First-principles data

With r2SCAN, we obtain for Cr3NbS8 (space group R-3m) a modulus of elasticity in shear of 25 GPa and an elastic modulus (E) of 65 GPa.
With r2SCAN, we obtain for t-HfO2 a modulus of elasticity in shear of 64 GPa and an elastic modulus (E) of 173 GPa. Experiment gives HfO2 (P21/c) a shear modulus of 109.2 GPa (powder, sonic resonance at room temperature). Experiment gives HfO2 (monoclinic, P21/c) a Young's modulus of 240 GPa (298 K).
Calculations on Ge3Te2I2 (space group R-3m) with r²SCAN+rVV10 yield a modulus of elasticity in shear of 18 GPa and an elastic modulus (E) of 44.9 GPa.
With r2SCAN, we obtain for Y15C19 (space group P4/mnc) a modulus of elasticity in shear of 75.3 GPa and an elastic modulus (E) of 186 GPa.
Calculations on Rb6Li2MnW6O24·12H2O (space group R-3m) with r²SCAN+U+rVV10 yield a modulus of elasticity in shear of 9 GPa and an elastic modulus (E) of 24 GPa.
Calculations on ThGeSe (space group I4/mmm) with r2SCAN yield a modulus of elasticity in shear of 56 GPa and an elastic modulus (E) of 141 GPa.
With r2SCAN, we obtain for W3MnB3 (space group Cmcm) a modulus of elasticity in shear of 194 GPa and an elastic modulus (E) of 482 GPa.
With r²SCAN+U, we obtain for V4Mo2O13 (space group C2/m) a modulus of elasticity in shear of 57 GPa and an elastic modulus (E) of 153 GPa.
With r2SCAN, we obtain for CaZnF4 (space group Cmc21) a modulus of elasticity in shear of 24 GPa and an elastic modulus (E) of 66 GPa.
Calculations on β′-MoO3 with r²SCAN+U yield a modulus of elasticity in shear of 42 GPa and an elastic modulus (E) of 89 GPa.
With r²SCAN+U, we obtain for Mn7(HPO4)4(PO4)2 (space group P-1) a modulus of elasticity in shear of 41 GPa and an elastic modulus (E) of 107 GPa.
Calculations on Y3Pd4As4 (space group Immm) with r2SCAN yield a modulus of elasticity in shear of 48 GPa and an elastic modulus (E) of 127 GPa.